Task: estimate the HSE12 result for ZnCaGe (space group #216).
Answer: near-Fermi-level density of states (DOS, window half-width ≈ 0.2 eV) 0.043 states/eV per atom, GH 28.24 GPa, E_Hill 71.97 GPa, single-crystal elastic constant C11 100.9 GPa, single-crystal elastic constant C12 29.23 GPa and single-crystal elastic constant C44 24.07 GPa

Q: What does DFT (PBEsol) give for LiO (dilithium peroxide) (space group #12) (at a pressure of 1.5 GPa)?
A: The calculated VBM–CBM gap is 2.64 eV.
As measured, LiO (P63/mmc) at ambient pressure has an optical gap of 3.0 eV (powder, 295 K, UV/Vis diffuse reflectance).

Q: What does SCAN give for ZnPdSc (space group #63) (remark: doubtful: it includes the strain energy of another functional's geometry)?
A: The E_f is -0.81 eV atom⁻¹.

Q: What does DFT (LDA) give for HfSc2MgO6 (space group #146)?
A: The mean electronic dielectric constant ε∞ is 4.422, the orientationally averaged refractive index in the long-wavelength limit is 2.103 and the birefringence (ne − no) is -0.071.

Q: What does DFT (PBEsol) give for Al2In4As3Sb3 (space group #156)?
A: The E_f is -0.15 eV atom⁻¹.

Task: estimate the RPA@PBEsol result for Cu3Au-type InNi3 (remark: doubtful: it includes the strain energy of another functional's geometry).
Answer: E_f -0.07 eV atom⁻¹
Experimentally, InNi3 (P63/mmc) has a formation enthalpy of -46.93 kJ/mol, or -0.1216 eV/atom (298.15 K, experimental value quoted from Schmid).

Q: What does vdW-DF-cx give for orthorhombic MgGeN2 (space group Pna21)?
A: The E_f is -0.83 eV atom⁻¹.

Task: estimate the DFT (PBEsol) result for Ta3MoGe2C2 (space group P3m1).
Answer: min. optical phonon freq. at Γ (imag. as negative) 80.60 cm^-1, phonon resistivity ρph perpendicular to c at T = 300 K 21.99 μΩ-cm, phonon-limited electrical resistivity ρc at 300 K 33.23 μΩ-cm, electron-phonon mass enhancement parameter λ 0.537 and mean free path le of conduction electrons at 300 K 5.546 nm

Task: estimate the DFT (r2SCAN) result for BaAl2S4 (barium aluminum sulfide) (space group #97).
Answer: average electron effective mass 0.64 mₑ

Task: estimate the PET-MAD-S 1.6 (machine-learned potential) result for TlCsI2 (space group #160).
Answer: min. optical phonon freq. at Γ (imag. as negative) 33.57 cm^-1

Task: estimate the DFT (PBEsol) result for RuTaN (space group #129).
Answer: near-Fermi-level density of states (DOS, window half-width ≈ 0.4 eV) 0.666 states/eV per atom and maximum zone-centre phonon frequency ω_max of the modelled cell 591.8 cm^-1

Q: What does HSE03 give for AgZn5Au2La4 (space group #42)?
A: The near-Fermi-level density of states (DOS, window half-width ≈ 0.4 eV) is 0.713 states/eV per atom.

Q: What does DFT (PBEsol) give for WVSi4 (space group P4/nmm)?
A: The electrical resistivity at 300 K is 17.7 μΩ-cm.

Q: What does DFT (r2SCAN) give for Al6P3AsSb2 (space group #156) (uniaxial strain ε = +0.5% along [0001])?
A: The min. optical phonon freq. at Γ (imag. as negative) is 41.19 cm^-1, the average κL at 300 K is 26.16 W/(m·K), the lattice thermal conductivity perpendicular to the c axis at 300 K is 33.70 W/(m·K) and the isotropic average of the lattice thermal conductivity tensor at 300 K in the absence of isotopic disorder is 26.38 W/(m·K).

Q: What does DFT (PBEsol) give for KCsSbH (space group #156)?
A: The average electron effective mass is 0.29 mₑ.

Task: estimate the DFT (PBEsol) result for PtHfSr2O6 (space group #12).
Answer: calculated VBM–CBM gap 1.77 eV

Task: estimate the PET-MAD-S 1.6 (machine-learned potential) result for Hf3Sb (space group #223).
Answer: min. optical phonon freq. at Γ (imag. as negative) 65.80 cm^-1

Task: estimate the DFT (PBEsol) result for TaV2Si2 (space group #127).
Answer: volume per atom 13.7 A^3/atom

Q: What does DFT (r2SCAN) give for Cd2Ag2Ba3As4 (space group #164)?
A: The GH is 31.09 GPa, the E_Hill is 77.37 GPa, the single-crystal elastic constant C11 is 104.2 GPa, the single-crystal elastic constant C12 is 32.94 GPa, the single-crystal elastic constant C13 is 26.98 GPa and the single-crystal elastic constant C33 is 77.47 GPa.

Q: What does DFT (r2SCAN) give for HfY2C3 (space group #139)?
A: The electrical resistivity at 300 K is 17.8 μΩ-cm.

Task: estimate the DFT (LDA) result for SnRhV (space group #216).
Answer: calculated min. direct gap 0.764 eV

Task: estimate the GFN1-xTB (tight binding) result for SnGe7 (space group #121).
Answer: maximum zone-centre phonon frequency ω_max of the modelled cell 178.6 cm^-1

Task: estimate the MACE-MPA-0 (machine-learned potential) result for RuBaSb (space group #129).
Answer: GH 24.31 GPa, E_Hill 58.71 GPa, single-crystal elastic constant C11 82.17 GPa, single-crystal elastic constant C12 22.83 GPa, single-crystal elastic constant C13 19.73 GPa and single-crystal elastic constant C33 36.38 GPa

Task: estimate the DFT (r2SCAN) result for moncheite (platinum ditelluride) (remark: doubtful).
Answer: cell length c 5.517 Å
As measured, it has a = 4.01, c = 5.2 Å (CdI2 type (C6)).

Task: estimate the DFT (LDA) result for Nb3B4 (space group #71).
Answer: volume per atom 10.1 A^3/atom
Experimentally, it has a volume of 10.97 Å³/atom (diffraction).

Q: What does DFT (PBEsol) give for PdPtFeTa (space group #119) ((001)-plane biaxial strain: +1%) (remark: without LO-TO splitting)?
A: The highest phonon wavenumber at q = 0 (without LO–TO splitting) is 186 cm^-1.

Q: What does HISS give for HfTiCN (space group #25)?
A: The near-Fermi-level density of states (DOS, window half-width ≈ 0.2 eV) is 0.298 states/eV per atom and the mean carrier speed at the Fermi energy is 4.437 10⁵ m/s.

Q: What does hybrid DFT (HSE06) give for Au4Fr4Se3S (space group #44)?
A: The calculated min. direct gap is 2.673 eV.

Q: What does PET-OMAD-S (machine-learned potential) give for VB2 (vanadium diboride) (space group #166) (in the WB2 lattice) (remark: without LO-TO splitting)?
A: The highest phonon wavenumber at q = 0 (without LO–TO splitting) is 903 cm^-1.

Task: estimate the DFT (PBEsol) result for GaAl2Ag3Sc3Li3 (space group #44).
Answer: E_f -0.38 eV atom⁻¹

Task: estimate the HSE06+BSE result for SnCa2F8 (space group #12).
Answer: exciton binding energy (lowest direct state) 1.656 eV, excitation energy of the lowest-lying bright excitonic state 5.561 eV and index of refraction n at a wavelength of 589 nm accounting for electron-hole attraction 1.533

Q: What does DFT (PBEsol) give for GaSb (gallium(III) antimonide) ((111)-plane biaxial strain: +1.6%)?
A: The min. optical phonon freq. at Γ (imag. as negative) is 211.7 cm^-1, the average κL at 300 K is 28.46 W/(m·K), the lattice thermal conductivity perpendicular to the c axis at 300 K is 27.84 W/(m·K), the lattice thermal conductivity κL along c at 300 K is 29.70 W/(m·K) and the isotropic average of the lattice thermal conductivity tensor at 300 K in the absence of isotopic disorder is 29.13 W/(m·K).
Experiment gives unstrained GaSb (F-43m) a thermal conductivity of 40 W/(m K) (300 K). Experiment gives unstrained GaSb (cubic, F-43m) a thermal conductivity of 0.33 W/(cm K) (300 K). Experiment gives unstrained GaSb (zincblende, F-43m) a thermal conductivity of 0.33 W/(cm K).